DFT results

rev-vdW-DF2 gives O1-CoO2 (P-3m1) a volume per atom of 10 Å^3/atom. Experimentally, CoO2 (Cm) has a volume of 10.12 Å³/atom (diffraction). rigid-ion Morse (force field) gives Ba3ZrTi2O9 (Pmm2) (+2% uniaxial strain along [001], other dimensions held) (remark: doubtful) a total energy per atom referenced to zero strain of 4.483 meV atom⁻¹ and a uniaxial stress (tension positive) of 5.089 GPa. PET-MAD-S 1.6 (machine-learned potential) gives Ti2VWSi8 (C222) (remark: without LO-TO splitting) a highest Γ-point phonon frequency of 450 1/cm. GGA-PBE predicts that cubic BaZrO3 (+4.5% biaxial strain in the (001) plane, other dimensions held) has a total energy per atom referenced to zero strain of 59.69 meV atom⁻¹ and an avg. in-plane stress (+ = tension) of 12.67 GPa.